Calculated properties

Crystal  Symmetry  Case  Functional  Remark  Result  measured
PbLuAsI₂  P6̄m2  -  optB88-vdW  -  volume per atom 44.8 Å³/atom  -
Bi₄In₃Al  P4̄3m  -  DFT-PBE  without LO-TO splitting  highest optical phonon frequency at Γ 241 cm^-1  -
Cu₂SSe  P3m1  at 20 GPa  PET-OMat-S (machine-learned potential)  -  volume per atom 15.5 Å³/atom  -
SnCu₂Ag  F4̄3m  -  PET-OMAD-S (machine-learned potential)  -  lowest ω_opt(Γ) (< 0 if imaginary) 96.41 cm^-1  -
SnAuIn₂  P3m1  -  DFT-PBE  doubtful  a-axis length 3.621 Å; c-axis lattice parameter 9.142 Å  -
SnGe₄Pb  C2  -  optB88-vdW  -  volume per atom 26.3 Å³/atom  -
wurtzite InN  P6₃mc  -  DFT-PBEsol  without LO-TO splitting  highest optical phonon frequency at Γ 547 cm^-1  InN (F-43m): highest zone-centre phonon 457 cm⁻¹ (film, Raman scattering)
Pb2ZrTiO6  Pmm2  -  AM05  -  computed electronic band gap 2.37 eV  -
HgSrPBr  Pmm2  -  HSE06@PBE  -  computed direct gap E_g,dir 1.533 eV  -
Sn₂HfGeO₈  Cm  -  rSCAN  doubtful  directionally averaged hole effective mass (harmonic mean) 5.744 m_0  -
Zn₂PCl  P3m1  -  DFT (LDA)  -  volume per atom 21.0 Å³/atom  -
Ge₂N₂O  Cmc2₁  -  GW (G₀W₀@PBE)  -  computed electronic band gap 4.64 eV  -
MgAs₂O₆  P4̄2₁m  -  PBE0@PBE  -  computed direct gap E_g,dir 2.492 eV  -
SnCdZn₃SiO₈  R3m  -  r2SCAN+D3(BJ)-ATM  -  CBM effective mass 0.26 m_0  -
SiGe₅P₈  Pm  -  PET-OMat-S (machine-learned potential)  -  lowest ω_opt(Γ) (< 0 if imaginary) -146.9 cm^-1  -
SnZrHfGeO₈  Pm  -1.5% uniaxial strain along [001]  HSE06@PBE  -  computed direct gap E_g,dir 3.894 eV  -
Si2CGe  P-4m2  +2% uniaxial strain along [110]  DFT-r2SCAN  -  volume per atom 15.2 Å³/atom  -
Sc2GaAlO6  Cm  -  DFT-PBEsol  -  volume per atom 10.9 Å³/atom  -
Fe₄Na₄PAs₃  Pmm2  -  DFT (LDA)  doubtful: it includes the strain energy of another functional's geometry  ΔH_f -0.38 eV per atom  -
Zr₂BaSrO₆  Fm3̄m  -  rigid-ion Morse (force field)  -  bulk elastic modulus 181 GPa  -
zinc-blende SiGe  F-43m  +0.75% biaxial strain in the (001) plane  GW (G₀W₀@PBE)  -  computed electronic band gap 0.92 eV  Si0.5Ge0.5 (alloy, amorphous): optical gap 1.43 eV (film, hydrogenated a-Si,Ge:H, about 50 at.% Ge, magnetron sputtered, Tauc plot)
In2Ga2SSe3  -  sheet, +0.75% biaxial strain in its plane  DFT-PBEsol  -  mean nearest-neighbour distance 2.466 Å; z_max − z_min of the atomic positions 5.146 Å; distance from indium to the closest atom in its first coordination shell 2.560 Å; largest In–ligand distance in the first coordination shell 2.653 Å  -
L12 SnPd₃  -  -  DFT (LDA)  -  lowest ω_opt(Γ) (< 0 if imaginary) 116.3 cm^-1  -
Mg₂GeZnO₄  R3m  -  DFT-PBE  -  CBM effective mass 0.28 m_0  -